DFT results

rigid-ion Morse (force field) predicts that ordered Si0.375Ge0.625O2 (P1, triclinic) (at 1.5 GPa) has a volume of 12.9 Å³ per atom.

DFT (LDA) predicts that Na2H4InO4Br (P4/nmm) (on the lattice of Na2H4InO4Cl) has a mean electron mass of 0.40 electron masses.

DFT-PBEsol gives Cs2KGaF6 (Fm-3m) (+3% uniaxial strain along [001], other dimensions held) a theoretical smallest direct gap of 6.131 eV.

PET-OMAD-S (machine-learned potential) gives WZ GaAs a volume of 22.7 Å³ per atom. As measured, GaAs (F-43m) has a volume of 22.59 Å³/atom (diffraction).

DFT (LDA) predicts that L12 Fe3Pt (+0.5% biaxial strain in the (111) plane) has a density of states within about 0.2 eV of the Fermi level of 1.341 states/eV per atom, a mean Fermi velocity of 2.803 10⁵ m/s, a spin polarisation near the Fermi level of -30.01 % and a largest spin moment on one atom of 2.567 μB. Experimentally, unstrained Fe3Pt (ordered fcc, Pm-3m) has an ordered moment of 2.7 μB (for Fe).

hybrid DFT (HSE06) predicts that SmNiRuGe2 (I-4m2) has a theoretical band gap of 0.00 eV.

MACE-MPA-0 (machine-learned potential) predicts that CaLaAu2Pb2 (P-3m1) has a bulk modulus of 51 GPa.

hybrid DFT (HSE06) gives La2CdPtO6 (R-3) (+2.4% uniaxial strain along [1-100]) a lattice constant c of 13.55 Å, a density of 8.190 g/cm³, a mean distance to the nearest neighbour of 2.106 Å, a shortest distance from La to its first shell of neighbours of 2.353 Å, a longest distance from La to its first shell of neighbours of 2.706 Å and a mean transverse strain of -0.906 %.